Simulation summary

| formula | space group | case | functional | remark | result | experiment |
|---|---|---|---|---|---|---|
| LaAuIn | P-62m | - | r²SCAN | - | net moment 0.00 μB per atom | - |
| RhHf7(P2O7)8 | P1, #1 | - | r2SCAN0 | - | calculated band gap 3.00 eV | - |
| Pt2Tl3 | R-3c, #167 | - | r²SCAN | - | net moment 0.00 μB per atom | - |
| RaGe4O9 | P321 | - | a search for hops corrected in HSE06 (with a learned potential, which alone relaxed some or all structures) | - | migration barrier for interstitial Cu along the easiest path, by HSE06 1.371 eV | - |
| Mg16Co15InGe16 | I-42m, #121 | - | r²SCAN | - | bulk modulus 87 GPa | - |
| NaCSO3F3 | R-3, #148 | - | r2SCAN+rVV10 | - | net moment 0.00 μB per atom | - |
| Bi10Mo3O24 | C2, #5 | interstitial Co atom (Co_i) | r2SCAN, against HSE06's band edges | - | defect's donor level, below the conduction-band bottom 0.98 eV; defect's acceptor level, above the valence-band top 3.26 eV; defect's deepest level, from the nearer band edge 1.54 eV | - |
| Sr3(BO3)P | P63/mmc, #194 | gap: HSE06, wavelength: 589, thickness: 500 | r2SCAN with independent particles and HSE06's gap, where absorption reaches 1 per μm | by direct transitions alone, 0.46 eV above the indirect gap | photon energy at which absorption reaches 1 per μm 3.38 eV | - |
| NaHoO2 | C2/c, #15 | - | r2SCAN+rVV10 | - | volume 13.2 Å³ per atom | - |
| ordered MgTe0.0625S0.9375 | I-43m, #217 | - | r²SCAN | - | largest coupling of a shear thickness vibration 4.5 %; largest transverse coefficient e31,f of a clamped film 0.29 C/m²; largest harvesting figure e31,f²/ε 1.5 GPa | - |
| HfTaN2 | Pbcm | - | PBEsol | - | energy of formation -1.54 eV per atom | - |
| HP-CsB5O8 | - | - | HSE06 | - | volume 11.8 Å³ per atom | CsB5O8 (Pbca): volume = 14.02 Å³/atom (diffraction) |
| Li12Fe4(HPO4)3(NO3)(PO4)4(OH) | P1, #1 | - | r2SCAN+U | - | largest atomic moment 3.46 μB; magnetisation 0.00 T; lead of parallel spins over the best other order -2 meV per magnetic atom | - |
| Ba15HfZr4Ti12O48 | P1, #1 | - | r²SCAN | - | volume 13.5 Å³ per atom | - |
| Sr2Mn2O5 | Pbam, #55 | - | r2SCAN+U | - | calculated band gap 1.97 eV | - |
| SrAl2O4 | P21 | - | r²SCAN | - | electrons' distance to the next band at their edge 2.15 eV; holes' least distance to the next band, among the states near their edge 0.00 eV; hole mass in the lightest direction 4.77 mₑ; hole mass in the heaviest direction 15.07 mₑ; distance from the holes' edge to the other spin's 0.00 eV; holes' distance to the next band at their edge 0.13 eV | - |
| ZrTaN3 | Pnma | - | HSE06 | - | calculated least direct gap 0.47 eV; calculated band gap with spin-orbit coupling 0.48 eV | - |
| Li2Mg3Si2 | R3m, #160 | - | r2SCAN+rVV10 | - | energy of formation -0.24 eV per atom | - |
| 3C-SiC | F-43m, #216 | B-for-C substitution (BC) | r2SCAN, against HSE06's band edges | - | defect's deepest level, from the nearer band edge 0.79 eV; defect's acceptor level, above the valence-band top 0.79 eV; defect's classical barrier to capture 1.00 eV; peak energy of the acceptor's emission 1.12 eV | - |
| Ca2Au2Bi | Cmmm, #65 | - | r2SCAN+rVV10 | - | net moment 0.00 μB per atom | - |
| Mg3Ag6Ga | P4mm, #99 | - | r²SCAN | - | net moment 0.00 μB per atom | - |
| TlAlTe2 | I4/mcm, #140 | (110) slab | HSE06, as a correction to r2SCAN+rVV10 | about 1.1 eV more on a face of like energy | ionisation energy by HSE06 4.62 eV; electron affinity by HSE06 3.61 eV | - |
| CsTmZnSe3 | Cmcm, #63 | - | r2SCAN+rVV10 | - | density 5.76 g/cm³; energy above competing phases -34 meV/atom | density = 5.711 g/cm³ (orthorhombic, 153 K, calculated from X-ray cell) |
| Fe5Ga3Ge2 | P4/mmm, #123 | - | r²SCAN | - | net moment 0.00 μB per atom | - |